| Compound | Space group | Functional | Result | measured |
|---|---|---|---|---|
| Ga3AsS3 | Cm | DFT-HSE06 | computed E_g^dir 1.96 eV; computed fundamental gap including spin–orbit effects 1.85 eV | - |
| spinel cadmium indium selenide | Fd-3m, #227 | DFT-HSE06 | computed E_g^dir 1.28 eV; computed fundamental gap including spin–orbit effects 1.08 eV | CdIn2Se4 (phase not stated): band gap = 1.55 eV (298 K); CdIn2Se4 (β): smallest direct gap = 1.49 eV (300 K, absorption) |
| Ba2MgUO6 | Fm-3m | DFT-HSE06 | computed E_g^dir 3.95 eV | - |
| trigonal Mg₂ZnP₂ | P3m1, #156 | DFT-HSE06 | computed E_g^dir 2.22 eV | - |
| rhombohedral HgGaSbTe | R3m, #160 | DFT-HSE06 | computed E_g^dir 0.23 eV; computed fundamental gap including spin–orbit effects 0.00 eV | - |
| Gd2Sn2O7 | Fd-3m | DFT-HSE06 | computed E_g^dir 4.53 eV; computed fundamental gap including spin–orbit effects 4.52 eV | band gap = 4.9 eV (experimental value quoted from Pei et al.) |
| double perovskite Ca₂AlTaO₆ | - | DFT-HSE06 | computed E_g^dir 5.96 eV; computed fundamental gap including spin–orbit effects 5.80 eV | - |
| CaF2 | Fm-3m | DFT-HSE06 | computed E_g^dir 9.80 eV | smallest direct gap = 11.7 eV (fluorite, single crystal, Γ15-Γ1 interband transition, above exciton peak, reflection spectra) |